DFT results

the cesium ruthenium chloride CsRuCl6 in #166 was studied in r2SCAN meta-GGA, where its average volume per atom equals 30.0 Å3/atom.

the potassium neodymium oxide KNdO2 in #166 was studied in r2SCAN meta-GGA, where its average volume per atom equals 17.7 Å3/atom.

Within r2SCAN meta-GGA, InGaTe2 in Cm is found to have an average volume per atom of 34.6 Å3/atom.

molybdenum nitride trichloride in #102 was studied in rev-vdW-DF2, where its average volume per atom equals 22.8 Å3/atom. Experiment gives MoNCl3 (P-1) a volume of 24.49 Å³/atom (diffraction).

Within r2SCAN meta-GGA, intermetallic YCo6 in #136 is found to have an average volume per atom of 13.3 Å3/atom.

Within r2SCAN meta-GGA, the yttrium manganese cobalt carbide Y2MnCoC2 in #136 is found to have an average volume per atom of 15.9 Å3/atom.

BaCo2Ga3Al6 in P6/mmm was studied in r2SCAN meta-GGA, where its average volume per atom equals 17.7 Å3/atom.

Zr2N2Se in P-3m1 was studied in r2SCAN meta-GGA, where its average volume per atom equals 15.4 Å3/atom.

Within HSE06 hybrid DFT, PbCdInF7 in Cm is found to have an average volume per atom of 16.1 Å3/atom.

Within r²SCAN+rVV10, Ba4S3I2 in #12 is found to have an average volume per atom of 39.5 Å3/atom.

Within r²SCAN+U, the lithium nickel aluminum oxide Li3Ni2AlO6 in #12 is found to have an average volume per atom of 8.2 Å3/atom.

the zirconium osmium silicide ZrOs2Si2 in #57 was studied in r2SCAN meta-GGA, where its average volume per atom equals 14.9 Å3/atom.